Formula	Space group	Case	Method	Remark	Result	measured
GaSc$_{2}$Y$_{3}$N$_{6}$	No. 8	point defect $\mathrm{P_{N}}$ (next to 2 Ga, 3 Sc and 1 Y), 1 of 18 replaced	r2SCAN+SOC	doubtful: it includes the strain energy of another functional's geometry	ΔE$_{sub}$ 0.50 eV	-
ZnMg$_{11}$Ba	No. 2	-	r2SCAN+rVV10	-	D(E) averaged from about 0.4 eV below to about 0.4 eV above E$_{F}$ 0.427 states/eV per atom	-
ordered Hf$_{0.6}$Zr$_{0.4}$Se$_{2}$	-	point defect $\mathrm{Sn_{Zr}}$ in a sheet, 1 of 4 replaced	r2SCAN	-	E$_{vac}$ − E$_{CBM}$ 5.53 eV	-
PtRhLa$_{2}$P$_{2}$	No. 156	point defect $\mathrm{V_{La}}^{0}$, supercell of 54 atoms	LDA	-	D(E) averaged from about 0.4 eV below to about 0.4 eV above E$_{F}$ 0.515 states/eV per atom	-
Ga$_{2}$Pt$_{2}$ScCa	No. 164	-	r2SCAN+SOC	-	D(E) averaged from about 0.4 eV below to about 0.4 eV above E$_{F}$ 0.520 states/eV per atom	-
Al$_{2}$PtBa	No. 63	point defect $\mathrm{Al_{Pt}}^{0}$, supercell of 32 atoms	HSE06	-	D(E) averaged from about 0.4 eV below to about 0.4 eV above E$_{F}$ 0.435 states/eV per atom	-
CuBSe$_{2}$	No. 33	point defect $\mathrm{Te_{Se}}$ (site 1 of 2), 1 of 16 replaced	vdW-DF-cx	doubtful: it includes the strain energy of another functional's geometry	ΔE$_{sub}$ 0.84 eV	-
(100) GaNiV$_{4}$ surface	No. 65	7.8-Å-thick slab	r2SCAN+rVV10	-	D(E) averaged from about 0.2 eV below to about 0.2 eV above E$_{F}$ 0.970 states/eV per atom	-
ZrCl	-	point defect $\mathrm{V_{Cl}}^{0}$ in a sheet, supercell of 36 atoms	HSE06	-	D(E) averaged from about 0.4 eV below to about 0.4 eV above E$_{F}$ 0.401 states/eV per atom	-
YLa$_{2}$O$_{3}$	No. 164	point defect $\mathrm{Y_{La}}^{0}$, 24 atoms per supercell, pure elements as reference	vdW-DF-cx	doubtful: it includes the strain energy of another functional's geometry	ΔE$_{f}$ 0.32 eV	-
BiCu$_{2}$Pd$_{9}$	No. 123	point defect $\mathrm{V_{Pd}}^{0}$ (site 3 of 4), supercell of 24 atoms	r2SCAN	-	D(E) averaged from about 0.4 eV below to about 0.4 eV above E$_{F}$ 0.799 states/eV per atom	-
alpha-CaB$_{2}$H$_{8}$	No. 70	point defect $\mathrm{V_{B}}^{0}$, supercell of 44 atoms	HSE06	-	calculated widest DOS gap near the Fermi level E$_{F}$ 4.981 eV; calculated HOMO-LUMO energy gap ΔE$_{HL}$ 1.013 eV; net spin magnetization integrated over the cell 1 Bohr magnetons; maximum atom-resolved spin moment 0.065 Bohr magnetons	-
powellite (MoCaO$_{4}$)	-	(001) facet, 5.7-Å-thick slab	HSE06@PBE	-	E$_{vac}$ − E$_{CBM}$ 3.01 eV	-
(11-20) RhNbBaO$_{6}$ surface	No. 149	10.5-Å-thick slab	HSE06	-	maximum atom-resolved spin moment 0.689 Bohr magnetons	-
WTa$_{2}$N$_{3}$	No. 143	point defect $\mathrm{Ti_{W}}$, 1 of 6 replaced	r2SCAN	-	D(E) averaged from about 0.4 eV below to about 0.4 eV above E$_{F}$ 0.314 states/eV per atom	-
(10-10) Cu$_{7}$Ni$_{2}$ surface	No. 162	7.5-Å-thick slab	PBEsol	-	E$_{surf}$ 2.24 J/m^2	-
La3InO3	C2/m	neutral O interstitial, 28-atom cell	optPBE-vdW	doubtful: the cell may not be fully relaxed	D(E) averaged from about 0.4 eV below to about 0.4 eV above E$_{F}$ 0.381 states/eV per atom	-
Ag4Ni5	C2/m	-	r2SCAN	-	average distance from Ni to its 8 nearest neighbors 2.471 Å	-
cristobalite-type GeO$_{2}$	No. 92	-	r2SCAN	-	heat of formation -1.77 eV atom⁻¹	GeO2 (hexagonal, P3121): formation enthalpy -558.35 kJ/mol (298 K)
Zn$_{3}$K$_{2}$O$_{4}$	No. 15	point defect $\mathrm{V_{O}}^{0}$ (site 1 of 2), 36 atoms per supercell, pure elements as reference	r2SCAN+rVV10	-	ΔE$_{f}$ 4.13 eV	-
(11-20) RhCoLa$_{2}$O$_{6}$ surface	No. 148	11.2-Å-thick slab	PBEsol	-	D(E) averaged from about 0.2 eV below to about 0.2 eV above E$_{F}$ 0.555 states/eV per atom; spin polarisation of the electronic states near the Fermi level -78.50 %; maximum atom-resolved spin moment 2.356 Bohr magnetons	-
(010) Pd$_{5}$Mo surface	No. 65	5.8-Å-thick slab	r2SCAN+SOC	-	E$_{surf}$ 1.52 J/m^2	-
Cd$_{2}$OsC$_{6}$N$_{6}$	No. 162	point defect $\mathrm{S_{N}}$, 1 of 18 replaced	mBEEF	doubtful: it includes the strain energy of another functional's geometry	ΔE$_{sub}$ 2.35 eV	-
Fe2PdNi	I4/mmm	(100) surface, 9.0 Å film	HSE06	doubtful: the cells may be in different spin or electronic states, so their differences needn't come from the stated change	work function φ 4.39 eV	-
Tl2HgGeTe4	I-42m	-	PBEsol	-	cell volume per atom 30.2 Å³ per atom	volume 30.85 Å³/atom (175 K, diffraction)
Pb$_{3}$SnFe$_{2}$	No. 42	-	r2SCAN	-	average distance from Pb to its 15 nearest neighbors 3.368 Å	-
Ni2Pd2Cu	Cmcm	-	PBEsol+SOC	-	D(E) averaged from about 0.4 eV below to about 0.4 eV above E$_{F}$ 1.322 states/eV per atom; maximum atom-resolved spin moment 0.735 Bohr magnetons; largest magnitude of the atomic orbital moment μ$_{L}$ 0.067 Bohr magnetons	-
CdI2-type TiTe$_{2}$	-	vanadium substitutional on titanium, 1 of 9 replaced	mBEEF	-	D(E) averaged from about 0.4 eV below to about 0.4 eV above E$_{F}$ 0.421 states/eV per atom; spin polarisation of the electronic states near the Fermi level 20.73 %; net spin magnetization integrated over the cell 2.312 Bohr magnetons; maximum atom-resolved spin moment 2.134 Bohr magnetons	-
(100) PdRh$_{3}$ surface	No. 139	5.7-Å-thick slab	TASK	-	work function φ 4.57 eV	-
(110) CuTi$_{3}$ surface	No. 123	4.0-Å-thick slab	r2SCAN	-	⟨d$_{NN}$⟩ 2.520 Å; film thickness measured between the outermost atomic centers 1.921 Å; shortest nearest-neighbor distance 2.472 Å	-
NbRuAl2	P4/mmm	Cd substituting for Al, 12.5% Cd	r2SCAN	-	lattice constant a 3.013 Å; unit-cell edge length c 6.762 Å; average bond length at the dopant site (13 nearest neighbors) 2.885 Å; change in average atomic volume 2.415 %	-
PtFeCa$_{2}$Sr$_{2}$O$_{8}$	No. 38	-	r2SCAN-L	-	net spin moment 0.29 Bohr magnetons per atom	-